Computed values

Nb3Ru4Ti in I4/mmm, tetragonal
functional: HISS
elastic constant C33: 369.9 GPa
elastic constant C44: 96.13 GPa
Poisson's ratio (Hill average): 0.323
longitudinal speed of sound in a polycrystal: 6.412 km/s
transverse speed of sound in a polycrystal: 3.277 km/s
elastic Debye temperature: 441.8 K

Sr2Rh3Pt in R-3m, rhombohedral, under 2.5 GPa
functional: HSE06 hybrid DFT
calculated band gap: 0.00 eV

Sc4S3 in Cmmm
functional: OFR2
density of states within about 0.2 eV of the Fermi level: 0.512 states/eV per atom

Mo4IrRhAl6 in P-3m1, trigonal
functional: PET-OMAD-S (machine-learned potential)
shear modulus (Hill average): 125.8 GPa
Young's modulus (Hill average): 311.3 GPa
elastic constant C11: 372.1 GPa
elastic constant C12: 77.29 GPa
elastic constant C13: 126.0 GPa
elastic constant C33: 382.4 GPa

Ca4RhIn3 in Pmm2, orthorhombic
functional: SevenNet-l3i5 (machine-learned potential)
remark: without LO-TO splitting
highest zone-center phonon: 192 cm⁻¹

rutile tin(IV) oxide, -3% (100) biaxial strain
functional: WC
hole mass (harmonic mean over directions): 1.969 m_e
energy relative to the unstrained cell: 14.29 meV/atom
mean in-plane stress, positive in tension: -6.140 GPa

Ba5Se4Te in I4/m
functional: r2SCAN meta-GGA
density: 4.919 g/cm³
mean distance to the nearest neighbour: 3.298 Å
lattice constant a: 10.64 Å
lattice constant c: 6.745 Å
mean distance from the Ba site to its 6 nearest neighbours: 3.367 Å

C18H14N2O2Te2 in P21/c, monoclinic
functional: r2SCAN+D3(BJ)
remark: doubtful
hole mass (harmonic mean over directions): 3.270 m_e

rutile WO2 in P42/mnm
functional: rev-vdW-DF2
volume: 11.2 Å³ per atom
measured: WO2 (P21/c): volume 11.09 Å³/atom (diffraction)

Pb2MnTe4 in R-3m, rhombohedral
functional: r2SCAN+rVV10
magnetic moment: 0.51 μB per atom

CsKUBr6 in F-43m, cubic
functional: r2SCAN meta-GGA
volume: 37.7 Å³ per atom

dipotassium hexachlororuthenate in P-3m1, trigonal
functional: DFT (PBEsol)
volume: 25.2 Å³ per atom

C4H4O2 in P21, monoclinic
functional: rVV10
remark: doubtful: two programs disagree under rVV10
volume: 9.9 Å³ per atom
measured: volume 10.86 Å³/atom (298 K, diffraction)

Nb2MoIr in Fm-3m, cubic
functional: DFT-LDA
density of states within about 0.2 eV of the Fermi level: 0.844 states/eV per atom
mean Fermi velocity: 4.092 10⁵ m/s
shear modulus (Hill average): 100.1 GPa
Young's modulus (Hill average): 267.1 GPa
elastic constant C11: 396.7 GPa
elastic constant C12: 203.2 GPa

Pb5SSe2Te2 in R-3m, rhombohedral, R-3m configuration, 14% heteroatomic pairs
functional: HSE06 hybrid DFT
calculated band gap: 0.78 eV

SnSi5 in R32, rhombohedral
functional: GFN1-xTB (tight binding)
elastic constant C44: 30.72 GPa
Poisson's ratio (Hill average): 0.294
Vickers hardness (empirical estimate): 5.900 GPa
longitudinal speed of sound in a polycrystal: 6.582 km/s
transverse speed of sound in a polycrystal: 3.552 km/s
elastic Debye temperature: 414.1 K

Cs2MoF6 in P-3m1
functional: DFT (PBEsol)
formation energy: -2.72 eV per atom

ordered GaAs0.75Sb0.25 in R3m, rhombohedral
functional: PET-MAD-S 1.6 (machine-learned potential)
formation energy: -0.37 eV per atom

Ti6NbAl5 in P2/m, at 8 GPa
functional: DFT (PBEsol)
density of states within about 0.4 eV of the Fermi level: 0.781 states/eV per atom

KAu2AsO4 in I222
functional: HSE06 hybrid DFT
calculated smallest direct gap: 2.376 eV
hole mass (harmonic mean over directions): 0.872 m_e

β-quartz germanium oxide in P6222, hexagonal
functional: TASK
electron effective mass: 0.42 electron masses

Mg4Pd3Cd in R-3m, rhombohedral, cell parameters taken from Mg4Pd3Zn
functional: PET-OMat-S (machine-learned potential)
bulk modulus: 97 GPa

Cu6TaVTe8 in P-4m2, tetragonal, +2% (110) biaxial strain
functional: HSE06 hybrid DFT
calculated smallest direct gap: 1.649 eV
hole mass (harmonic mean over directions): 0.436 m_e
energy relative to the unstrained cell: 3.096 meV/atom
mean in-plane stress, positive in tension: 1.105 GPa

Pb2Cd3SnS6 in P3m1, trigonal, cell parameters taken from Pb2Cd3SnSe6
functional: MS-PBEl
remark: doubtful: a control may not isolate what it is meant to, or may not be quite as described
median energy of the optical transitions: 3.647 eV

C22H18B2 in P21/c, monoclinic, under 2 GPa
functional: vdW-DF2
electron effective mass: 1.67 electron masses

C6H10Cl4N4Pt in P-1, triclinic, under 1 GPa
functional: rVV10
remark: doubtful
hole mass (harmonic mean over directions): 3.312 m_e

CsAuHgSe2 in Cmme, orthorhombic
functional: r2SCAN meta-GGA
volume: 32.2 Å³ per atom

Pb2BiNbO6 in C2/m, monoclinic
functional: HSE06 hybrid DFT
calculated band gap: 2.72 eV

Zn2SbTi3O8 in R-3m, rhombohedral, (10-10) in-plane biaxial strain of +2%, no out-of-plane cell relaxation
functional: r2SCAN meta-GGA
calculated band gap: 0.00 eV

Bi2Te3-type indium sesquitelluride in R-3m, rhombohedral, under 2 GPa
functional: DFT-LDA
density of states within about 0.2 eV of the Fermi level: 0.287 states/eV per atom

TiSe in P-6m2
functional: MS1
calculated band gap: 0.00 eV

SrPb2As2 in P-3m1
functional: r2SCAN meta-GGA
elastic constant C13: 26.44 GPa
elastic constant C33: 44.28 GPa
elastic constant C44: 19.41 GPa
Poisson's ratio (Hill average): 0.423